{"compound": "AuCrF6", "space_group": "R-3, No. 148", "system": "neutral point defect F_{i}, 32 atoms per supercell", "method": "SCAN0", "theoretical maximum bandgap in the neighbourhood of the Fermi energy [eV]": 1.610, "theoretical energy of the lowest unoccupied state relative to the highest occupied state [eV]": 1.610, "net μ_spin per cell [μ_B]": 7, "highest spin moment of any atom [μ_B]": 2.799}
{"compound": "ordered Mg0.25Zn0.75O", "space_group": "Pmc21, No. 26", "system": "point defect N_{O} (site 1 of 4), with 12.5% nitrogen", "method": "HSE06", "remark": "doubtful", "theoretical maximum bandgap in the neighbourhood of the Fermi energy [eV]": 0.338, "observed": "Mg0.25Zn0.75O (alloy, wurtzite, P63mc): band gap 3.8 eV (film, 300 K, optical absorption)"}